{"formula": "Mo2SSe2Te", "sg": "P3m1, No. 156", "case": "+1.5% biaxial strain in the (0001) plane", "xc": "rSCAN", "remark": "doubtful", "electron effective mass [m_e]": 0.64}
{"formula": "InGaAlP3", "sg": "P3m1, No. 156", "xc": "GW (G0W0 from PBE)", "computed smallest direct gap [eV]": 1.637}
{"formula": "B2 PtAl", "sg": "Pm-3m, No. 221", "xc": "DFT (LDA)", "density of states within about 0.2 eV of the Fermi level [states/eV per atom]": 0.325, "mean Fermi velocity [10⁵ m/s]": 10.29}
{"formula": "WTiO4", "sg": "Imm2", "case": "+3.6% biaxial strain in the (001) plane, other dimensions held", "xc": "DFT-PBEsol", "remark": "doubtful", "energy relative to the unstrained cell [meV/atom]": 43.25}
{"formula": "FeCo2Si", "sg": "Fm-3m, No. 225", "xc": "DFT-PBE", "mean Fermi velocity [10⁵ m/s]": 2.955, "largest spin moment on one atom [μB]": 2.836, "measured": "ordered moment 2.6 μB (L2_1 full Heusler, for Fe, 300 K, XMCD at L2)"}
{"formula": "gray antimony (Sb)", "case": "+2% biaxial strain in the (0001) plane", "xc": "PBE+D3", "lowest optical phonon at the zone centre (negative if imaginary) [cm⁻¹]": 85.55}
{"formula": "TaSiC2", "sg": "P3m1, No. 156", "xc": "DFT-PBEsol", "remark": "without LO-TO splitting", "highest zone-center phonon [cm-1]": 729}
{"formula": "Mn2TiO5", "sg": "Cmcm", "xc": "DFT-r2SCAN", "computed gap between filled and empty bands at the mesh's k-points, which can be wider than the band gap (0 if under 0.1 eV) [eV]": 0.00}